First-principles data

According to rVV10, C9H9NO2 [P-1] (+2.4% isotropic strain within the (001) plane) has a volume of 9.0 Å³ per atom. As measured, unstrained C9H9NO2 (P-1) has a volume of 9.22 Å³/atom (150 K, diffraction).

According to GFN1-xTB (tight binding), MgMo5Se8 [F-43m] has a volume of 22.6 Å³ per atom.

According to HSE06, InTlF6 [P-3] has a calculated band gap of 4.11 eV.

According to r2SCAN, WRhNi2 [P4/mmm] has a density of 13.38 g/cm³, a mean distance to the nearest neighbour of 2.608 Å, a lattice constant a of 3.688 Å, a lattice constant c of 3.687 Å and a mean distance from the W site to its 12 nearest neighbours of 2.608 Å.

According to MACE-MPA-0 (machine-learned potential), Rh5Ge [C2/m] (+1.5% isotropic strain within the (001) plane) has a volume of 14.4 Å³ per atom.

According to GFN1-xTB (tight binding), Cu7Cd [Fm-3m] (fixed Cu7In cell) has a bulk modulus of 60 GPa.

According to B3LYP, Zn4O3S [I-42m] (uniaxial ε_[110] = +1.6%, ε_⊥ = 0) has a calculated band gap of 2.60 eV.

At the PBEsol level, Mn2Mo2Cr3Ru [Pmmm] (at 6 GPa) (remark: doubtful) shows a lattice constant a of 2.945 Å, a lattice constant b of 4.083 Å, a lattice constant c of 8.218 Å, a density of 9.390 g/cm³, a mean distance to the nearest neighbour of 2.492 Å and a shortest distance from Mn to its first shell of neighbours of 2.505 Å.